Calculated properties

PET-OMat-S (machine-learned potential) run on tetragonal Li2AgPS4 in I-42m, tetragonal, shear strain of +4.5% between the [100] and [001] directions (remark: without LO-TO splitting) finished: ω_max(Γ) = 510 cm^-1
r2SCAN+rVV10 run on trigonal Sn2Hf3S5Se5 in P3m1, trigonal finished: average electron effective mass = 0.44 m_0
PET-OMAD-S (machine-learned potential) run on monoclinic Lu2C3N6 in C2/m, monoclinic (remark: without LO-TO splitting) finished: ω_max(Γ) = 2062 cm^-1; vs expt.: Lu2C3N6 (R-3c): highest zone-centre phonon 2080 cm⁻¹ (infrared)
PBEsol run on SrAlAgSn2 in I-4m2 finished: formation energy from the elements = -0.32 eV/atom
MACE-MPA-0 (machine-learned potential) run on rhombohedral Al2In3As3Sb2 in R3m, rhombohedral finished: elastic modulus C44 = 17.03 GPa, Poisson's ratio ν_H in the Hill approximation = 0.316, theoretical Vickers hardness (H_v, empirical model) = 3.062 GPa, longitudinal wave speed c_L in a polycrystal = 3.941 km/s, speed of sound (shear waves, polycrystal) = 2.043 km/s, Θ_D (elastic) = 220.0 K
HSE06 run on monoclinic Ga2GeTe4 in C2/m, monoclinic (remark: doubtful: this method may have relaxed the cell to another structure than the given one) finished: volume = 31.5 Å³ per atom
HSE06 run on LaNi2As2 in I4/mmm, +0.75% biaxial strain in the (001) plane finished: computed energy band gap = 0.00 eV
PBE0+SOC run on YSc3GaN5 in R3m finished: computed energy band gap = 2.01 eV